Computed values

CuAu-ordered GaInP₂
functional: DFT-PBE
mean atomic volume: 23.7 Å3/atom

Fe₃O₆Se (space group P1̄)
functional: DFT (r2SCAN)
theoretical Eg sampled on the k-grid (possibly larger than the full-zone gap, set to 0 when less than 0.1 eV): 0.10 eV

TiCrCo4 (space group F-43m), -2.25% biaxial strain in the (001) plane, other dimensions held
functional: PW91
net magnetization: 1.11 Bohr magnetons per atom

Mg₂SSe (space group F4̄3m)
functional: DFT (r2SCAN)
mean atomic volume: 24.3 Å3/atom

MgZnO2 (space group P4/mmm), -2.4% uniaxial strain along [110]
functional: rigid-ion Morse (force field)
mean atomic volume: 9.2 Å3/atom

Fe₃Mn₂ (space group Fmmm), -2.4% equibiaxial strain in (001)
functional: optB88-vdW
DOS near EF (about ±0.2 eV): 1.222 states/eV per atom
spin polarisation of the electronic states near the Fermi level: 36.77 %
maximum spin magnetic moment on a single atom: 2.004 μ_B

γ-nickel
functional: DFT-PBE
mean atomic volume: 10.9 Å3/atom
experiment: volume = 10.94 Å³/atom (diffraction)

Mn2FePd3 (space group Cmmm), +3.6% shear strain between [100] and [001]
functional: SevenNet-0 (machine-learned potential)
remark: doubtful: it relaxed to a cell whose proportions differ from the given one's by over 8%
strain energy Es: 5.537 meV atom⁻¹
shear stress component: 3.794 GPa

AsCa₂Fe₇P₃ (space group Pmn2₁)
functional: DFT-PBE
ΔEf: -0.49 eV atom⁻¹

3R-CuLaO₂
functional: PET-MAD-S 1.6 (machine-learned potential)
mean atomic volume: 17.9 Å3/atom
experiment: volume = 18.10 Å³/atom (diffraction)

B2 AuCd (space group Pm-3m)
functional: DFT (r2SCAN)
remark: without LO-TO splitting
highest-frequency Γ mode without LO–TO splitting: 113 cm-1

AuBr₆Cs₂P (space group P4/mmm)
functional: DFT-PBEsol
elastic modulus C44: 8.97 GPa
νH: 0.298
longitudinal sound speed in the polycrystalline material: 2.999 km/s
transverse sound velocity vt of the polycrystalline aggregate: 1.609 km/s
elastic Debye temperature θD: 171.3 K